First-principles data

Task: estimate the revPBE result for Ti$_{2}$BiKO$_{6}$ (Fm$\bar{3}$m, No. 225) (at p = 8 GPa).
Answer: calculated bandgap 1.6 eV
Experiment gives K0.5Bi0.5TiO3 (alloy, P4mm) at ambient pressure an optical gap of 3.01 eV (ceramic, direct, (αhν)^2 plot, UV-visible Tauc plot).

Q: What does PBEsol give for AlH3 (Pnnm)?
A: The average volume per atom is 10 A^3/atom.
Experiment gives it a volume of 9.52 Å³/atom (293 K, diffraction).